[DFT (r2SCAN)] NiBe4Al [F-43m]: atomic volume = 9.0 A^3/atom
[DFT (r2SCAN)] Mn3Co6Ge2Si [Immm]: atomic volume = 11.3 A^3/atom
[DFT (LDA)] ZnZr3 [Pm-3m, no. 221]: atomic volume = 19.1 A^3/atom
[DFT (r2SCAN)] Cr2Mn2LiO8 [Imm2, no. 44]: atomic volume = 10.4 A^3/atom
[DFT (r2SCAN)] Cu2(PO4)F [C2/c]: atomic volume = 10.8 A^3/atom; vs experiment: volume 10.70 Å³/atom (diffraction)
[DFT (r2SCAN)] CaC6 [R-3m, no. 166]: atomic volume = 10.3 A^3/atom
[DFT-PBE] AlAgS2 [P3m1, no. 156]: atomic volume = 18.7 A^3/atom; vs experiment: volume 18.14 Å³/atom (diffraction)
[r2SCAN+rVV10] Te2Se [P1, no. 1]: atomic volume = 31.9 A^3/atom
[r2SCAN+U] V3Mn2Cs2O11 [Cm, no. 8]: atomic volume = 18.6 A^3/atom
[DFT (r2SCAN)] Ba2NF [I4_1/amd, no. 141]: atomic volume = 23.2 A^3/atom
[DFT (r2SCAN)] TaLaBa2O6 [R-3, no. 148]: atomic volume = 16.2 A^3/atom
[DFT (LDA)] VYbO4 [F-43m, no. 216]: atomic volume = 27.2 A^3/atom; vs experiment: VYbO4 (I41/amd): volume 12.87 Å³/atom (diffraction)
[DFT-PBE] TlSr [Pm-3m, no. 221]: atomic volume = 34.7 A^3/atom; vs experiment: volume 32.58 Å³/atom (diffraction)
[DFT (r2SCAN)] CaGaSi [P63/mmc]: atomic volume = 21.5 A^3/atom
[r2SCAN+rVV10] Nb2NaO4 [Pnnm, no. 58]: atomic volume = 12.5 A^3/atom
[DFT (r2SCAN)] AuKS2 [Pbam, no. 55]: atomic volume = 25.3 A^3/atom
[r2SCAN+rVV10] POBr3 [Pnma, no. 62]: atomic volume = 27.2 A^3/atom; vs experiment: volume 29.13 Å³/atom (diffraction)
[DFT (r2SCAN)] CrLaC2 [P4/nmm, no. 129]: atomic volume = 14.6 A^3/atom
[r2SCAN+rVV10] IrTeI [P63mc]: atomic volume = 28.0 A^3/atom
[HSE06+D3] K2CuAuO2 [Imm2]: atomic volume = 19.7 A^3/atom
[DFT (r2SCAN)] W2YAgO8 [P-1, no. 2]: atomic volume = 12.9 A^3/atom
[r2SCAN+U] MnNaO2 [Pnma, no. 62]: atomic volume = 11.1 A^3/atom; vs experiment: MnNaO2 (C2/m): volume 10.70 Å³/atom (diffraction)
[DFT (r2SCAN)] KGdZr4S6 [P-3m1]: atomic volume = 20.1 A^3/atom
[DFT (r2SCAN)] CdK [P6_3/mmc, no. 194]: atomic volume = 35.9 A^3/atom